Task: estimate the r²SCAN result for monoclinic Ba₃CuGa₃ (space group C2/m).
Answer: electrons per atom (filled shells, Ba 5p) 5.9, band centre from the Fermi level (filled shells, Ba 5p) -14.01 eV, electrons per atom (filled shells, Cu 3d) 9.7, band centre from the Fermi level (filled shells, Cu 3d) -2.94 eV, electrons per atom (filled shells, Ga 4s) 1.5 and band centre from the Fermi level (filled shells, Ga 4s) -5.67 eV

Q: What does r²SCAN+rVV10 give for MgGaBi (space group Pnma)?
A: The mean Bader basin volume (Mg) is 7.8 Å³, the mean Bader basin volume (Ga) is 25.2 Å³ and the mean Bader basin volume (Bi) is 43.3 Å³.

Experimentally, Fe3C (Pnma) has a volume of 9.66 Å³/atom (40 K, diffraction).
Task: estimate the r²SCAN result for cementite (Fe₃C).
Answer: volume 10 Å³ per atom

Q: What does r²SCAN give for tetragonal Nb₂FeB₂ (space group P4/mbm)?
A: The resistivity times mean free path along worst axis is 21.4 ×10⁻¹⁶ Ω m².

Task: estimate the r²SCAN result for tetragonal Ni₃Zn₂Al (space group P4/mmm).
Answer: bulk modulus 171 GPa

Task: estimate the r²SCAN+U shifted to the HSE06 gap result for triclinic CuFe₂H₂As₂O₁₀ (space group P1̄).
Answer: refractive index at long wavelengths 1.90, electronic permittivity 3.63, refractive index at 589 nm 1.96, birefringence at long wavelengths 0.113, birefringence at 589 nm 0.138 and Abbe number 20

Task: estimate the r²SCAN+rVV10 result for Cs3Ge2Cl7 (space group I4/mmm).
Answer: nearest neighbours (Ge–Cl) 2.61 Å and nearest neighbours (Cs–Cl) 3.44 Å

Task: estimate the r²SCAN result for orthorhombic Ti₂AlSi₃ (space group Amm2).
Answer: states at the Fermi level per eV per atom of its element (Ti 3d) 0.72, states at the Fermi level per eV per atom of its element (Al 3p) 0.11 and states at the Fermi level per eV per atom of its element (Si 3p) 0.081

Q: What does r²SCAN+U give for triclinic RbCu₂UBr₈ (space group P1̄)?
A: The calculated whole band gap of the insulating spin is 2.32 eV.

Q: What does r²SCAN+rVV10 give for triclinic KPuSn₂Cl₈ (space group P1̄)?
A: The energy above hull is 65 meV/atom, the cohesive energy is 3.62 eV/atom, the density is 3.66 g/cm³ and the formation energy with spin-orbit coupling is -1.767 eV/atom.

Q: What does r²SCAN+U give for hexagonal K₂Mn₃V₂O₈(CO₃) (space group P6₃/m)?
A: The bulk modulus is 76 GPa.

Task: estimate the r²SCAN result for monoclinic ZnSe₂O₅ (space group C2/c).
Answer: volume 13 Å³ per atom

Q: What does r²SCAN give for cubic LaPd₄Bi (space group F4̄3m)?
A: The absorption of a small sphere in water (400 to 700 nm) is 14 μm²/μm³ and the absorption of a small sphere in water (700 to 1350 nm) is 5.2 μm²/μm³.

Q: What does r²SCAN give for Ti₂GaN MAX phase?
A: The reflectance (450 nm) is 53 %, the reflectance (550 nm) is 57 %, the reflectance (633 nm) is 51 % and the reflectance (650 nm) is 51 %.

Task: estimate the r²SCAN result for triclinic SrZn(OH)₄·H₂O (space group P1̄).
Answer: electrons per atom (filled shells, Zn 3d) 9.9, band centre from the valence band top (filled shells, Zn 3d) -3.49 eV, electrons per atom (filled shells, O 2p) 5.2, band centre from the valence band top (filled shells, O 2p) -2.46 eV, electrons per atom (filled shells, H 1s) 0.3 and band centre from the valence band top (filled shells, H 1s) -5.64 eV

Task: estimate the r²SCAN result for cubic YScZnGa (space group F4̄3m).
Answer: elastic constant (C11) 112 GPa, elastic constant (C12) 58.5 GPa and elastic constant (C44) 68.6 GPa

Task: estimate the r²SCAN result for Pd6P (space group P21/c).
Answer: shear modulus 30.7 GPa, Young's modulus 86.6 GPa, Poisson ratio 0.41, density 10.6 g/cm³, hydrostatic bulk modulus 163 GPa and universal anisotropy index 1.6

Q: What does r²SCAN+rVV10 give for triclinic C₁₆H₂₂STi (space group P1̄)?
A: The electrons per atom (filled shells, Ti 3d) is 2.4, the band centre from the valence band top (filled shells, Ti 3d) is -1.61 eV, the electrons per atom (filled shells, C 2p) is 3.2, the electrons per atom (filled shells, H 1s) is 0.7, the band centre from the valence band top (filled shells, H 1s) is -5.57 eV and the electrons per atom (filled shells, S 3p) is 4.4.

Task: estimate the r²SCAN result for tetragonal Ba₄Cd₃Tl (space group I4/mmm).
Answer: absorption of a small sphere in water (400 to 700 nm) 40 μm²/μm³ and absorption of a small sphere in water (700 to 1350 nm) 8.0 μm²/μm³

Q: What does r²SCAN+U give for tetragonal Cs₂V₄O₉ (space group P4₂/m)?
A: The mean Bader charge (Cs) is 0.90 e, the mean Bader charge (V) is 2.10 e and the mean Bader charge (O) is -1.13 e.

Task: estimate the r²SCAN result for Ge11Si18As3 (space group P1).
Answer: nearest neighbours (Si–Si) 2.31 Å, nearest neighbours (Si–As) 2.35 Å and nearest neighbours (Ge–Si) 2.37 Å

Q: What does r²SCAN+rVV10 give for triclinic HgIn₂Te₃Se (space group P1)?
A: The mean Bader basin volume (Hg) is 28.8 Å³, the mean Bader basin volume (In) is 23.7 Å³, the mean Bader basin volume (Te) is 41.2 Å³ and the mean Bader basin volume (Se) is 34.9 Å³.

Task: estimate the r²SCAN result for monoclinic SrCuGaF₆ (space group C2).
Answer: electrons per atom (filled shells, Cu 3d) 9.9, band centre from the valence band top (filled shells, Cu 3d) -0.57 eV, electrons per atom (filled shells, Ga 4s) 0.4, band centre from the valence band top (filled shells, Ga 4s) -9.74 eV, electrons per atom (filled shells, Ga 4p) 0.6 and band centre from the valence band top (filled shells, Ga 4p) -7.92 eV

Task: estimate the r²SCAN+rVV10 result for triclinic C₂₄H₁₂B₂N₄S₄ (space group P1̄).
Answer: electron density of states mass 4.0 m_e, effective density of conduction states at 300 K 2e+20 per cm³, distance to the next conduction band 2.24 eV, hole mass 2.4 m_e, hole density of states mass 5.5 m_e and effective density of valence states at 300 K 3.2e+20 per cm³

Q: What does r²SCAN give for hexagonal Pt₂SnSb (space group P6̄m2)?
A: The absorption of a small sphere in water (400 to 700 nm) is 19 μm²/μm³ and the absorption of a small sphere in water (700 to 1350 nm) is 5.4 μm²/μm³.

Task: estimate the r²SCAN+U+rVV10 result for monoclinic CsMgTiBr₆ (space group C2).
Answer: net magnetic moment 0.1 μB per atom

Task: estimate the r²SCAN result for hexagonal Ba₂Ag₆Ga₃ (space group P6̄2m) (remark: metallic, and in good metals electrons carry most of the heat).
Answer: bulk over shear modulus 4.51, longitudinal sound speed 3.02 km/s, transverse sound speed 1.25 km/s, mean sound speed 1.41 km/s, Debye temperature 146 K and minimum lattice thermal conductivity 0.37 W/(m K)

Q: What does r²SCAN give for orthorhombic SrCu₂Al₃ (space group Cmcm)?
A: The resistivity times mean free path along worst axis is 52.9 ×10⁻¹⁶ Ω m².

Q: What does r²SCAN+U give for orthorhombic La₂FeO₅ (space group Pnma)?
A: The mean Bader basin volume (La) is 18.7 Å³, the mean Bader basin volume (Fe) is 8.4 Å³ and the mean Bader basin volume (O) is 14.9 Å³.

Task: estimate the r²SCAN result for hexagonal Zr₆CrTe₂ (space group P6̄2m).
Answer: formation energy -0.5 eV per atom

Q: What does r²SCAN+rVV10 give for monoclinic NbNiSe₃ (space group P2₁/m)?
A: The mean Bader charge (Ni) is 0.26 e, the mean Bader charge (Nb) is 1.62 e and the mean Bader charge (Se) is -0.63 e.

Q: What does r²SCAN give for Mn4Co8GeSi3 (space group R-3m)?
A: The bulk modulus is 231 GPa.